Calculated properties

[r2SCAN meta-GGA] HfZrMn4 (space group F-43m), spins up-up-down-down (remark: doubtful): largest local magnetic moment (spin contribution) = 3.145 Bohr magnetons, energy relative to the ferromagnetically initialized state = -185.7 meV per Mn atom
[HSEsol] NiLiI4 (space group P2/m): largest local magnetic moment (spin contribution) = 1.363 Bohr magnetons
[r2SCAN meta-GGA] CoCuP2O7 (space group C2), external pressure of 8 GPa: largest local magnetic moment (spin contribution) = 2.809 Bohr magnetons
[r2SCANh] Ni2SiO4 (space group Fd-3m), -1.5% uniaxial strain along [111], other dimensions held: largest local magnetic moment (spin contribution) = 1.701 Bohr magnetons; vs observed: unstrained Ni2SiO4 (Pnma): ordered moment 2.08 μB (for Ni, 2 K, neutron powder diffraction)
[B3PW91] TlMnF3 (space group Pm-3m): largest local magnetic moment (spin contribution) = 4.604 Bohr magnetons; vs observed: ordered moment 4.9 μB (cubic perovskite, for Mn, 4.2 K, neutron diffraction)
[DFT (PBEsol)] cesium plutonyl chloride (space group C2/m): largest local magnetic moment (spin contribution) = 2.282 Bohr magnetons
[r2SCAN+rVV10] C10H22MnN4O16P4 (space group P-1), external pressure of 7.5 GPa: largest local magnetic moment (spin contribution) = 4.323 Bohr magnetons
[TASK] CoMoTiHf (space group P4mm) (remark: doubtful): largest local magnetic moment (spin contribution) = 1.184 Bohr magnetons
[r2SCAN meta-GGA] Ni2Na2TeO6 (space group C2/m): largest local magnetic moment (spin contribution) = 1.660 Bohr magnetons
[HSE06 hybrid DFT] WMnZn2O6 (space group P2_1/c): largest local magnetic moment (spin contribution) = 4.515 Bohr magnetons
[DFT (PBEsol)] triiron tetraselenide (space group Fd-3m) (remark: not the ground state; doubtful: two programs disagree under PBEsol): largest local magnetic moment (spin contribution) = 1.422 Bohr magnetons; vs observed: Fe3Se4 (monoclinic Cr3S4 type, C2/m): ordered moment 2.89 μB (powder, for Fe, 4.2 K, neutron diffraction)
[r2SCAN meta-GGA] Eu2H3Br (space group P-3m1): largest local magnetic moment (spin contribution) = 6.567 Bohr magnetons
[r2SCAN meta-GGA] TaMoTiO6 (space group P-31c), uniaxially strained by +3% along [11-20], zero transverse strain: largest local magnetic moment (spin contribution) = 2.448 Bohr magnetons, E(ε) − E(0) = 11.49 meV per atom, uniaxial stress (tension positive) = 11.18 GPa
[HSE06 hybrid DFT] AgEuTeF (space group P4/nmm): largest local magnetic moment (spin contribution) = 6.723 Bohr magnetons
[r2SCAN+SOC] cubic double perovskite barium gadolinium niobate: largest local magnetic moment (spin contribution) = 6.714 Bohr magnetons, largest orbital moment magnitude on any atom = 0.004 Bohr magnetons
[WC] SrB2MnO6 (space group R-3), spin spiral with a rotation angle of 120°: largest local magnetic moment (spin contribution) = 2.414 Bohr magnetons, energy relative to the ferromagnetically initialized state = 8.077 meV per Mn atom
[M06-2X] SnFeLaBaO6 (space group Pc), ferromagnetic configuration: largest local magnetic moment (spin contribution) = 4.384 Bohr magnetons
[PBEsol+U] Pt3MnO6 (space group Cmmm) (remark: not the ground state): largest local magnetic moment (spin contribution) = 4.627 Bohr magnetons
[N12-SX] Al4CuZnO8 (space group F-43m), external pressure of 8 GPa: largest local magnetic moment (spin contribution) = 0.643 Bohr magnetons
[LDA+U] CrRbS2O8 (space group P-3): largest local magnetic moment (spin contribution) = 2.871 Bohr magnetons
[r2SCAN+rVV10] RuMg6S6O2 (space group I4/mmm): largest local magnetic moment (spin contribution) = 1.520 Bohr magnetons
[HISS] KMnCl3 (space group Pm-3m), -1% biaxial strain in the (111) plane: largest local magnetic moment (spin contribution) = 4.603 Bohr magnetons, E(ε) − E(0) = 0.990 meV per atom, mean in-plane normal stress in the tension-positive convention = -0.623 GPa; vs observed: unstrained KMnCl3 (β, Pnma): ordered moment 3.78 μB (for Mn, spiral magnetic structure)
[HSE06 hybrid DFT] Al4Pt2V (space group R-3m), +3% [1-100] uniaxial strain (remark: not the ground state; doubtful: the result may have an error that comes from the set-up or the analysis): largest local magnetic moment (spin contribution) = 2.481 Bohr magnetons
[HSE06 hybrid DFT] CrCa2SbO6 (space group C2/m), parallel magnetic moments: largest local magnetic moment (spin contribution) = 2.829 Bohr magnetons; vs observed: CrCa2SbO6 (P21/c): ordered moment 2.564 μB (for Cr, 2 K, neutron powder diffraction)
[HSE06 hybrid DFT] MnCdSSe (space group Pmm2), in the CdZnSSe lattice: largest local magnetic moment (spin contribution) = 4.477 Bohr magnetons
[HSEsol] V2Sc2O7 (space group C2/m), ferromagnetic configuration: largest local magnetic moment (spin contribution) = 1.093 Bohr magnetons
[PBEsol+SOC] C16Co2F24Se8 (space group P-1), in the C16Co2F24S8 lattice: largest local magnetic moment (spin contribution) = 0.014 Bohr magnetons
[DFT (PBEsol)] HfGd2N2S2 (space group I4/mmm): largest local magnetic moment (spin contribution) = 6.761 Bohr magnetons
[HISS] MnLaSbO6 (space group P312), under biaxial strain of -1% in the (0001) plane: largest local magnetic moment (spin contribution) = 2.788 Bohr magnetons
[r2SCAN meta-GGA] CoB4O7 (space group Cmcm), spins ferromagnetic: largest local magnetic moment (spin contribution) = 2.714 Bohr magnetons
[HSE12] MnCuTl2Cl6 (space group C2/m), moments aligned ↑↑↓: largest local magnetic moment (spin contribution) = 4.339 Bohr magnetons
[B3LYP] MnLa2CdO6 (space group R-3): largest local magnetic moment (spin contribution) = 2.687 Bohr magnetons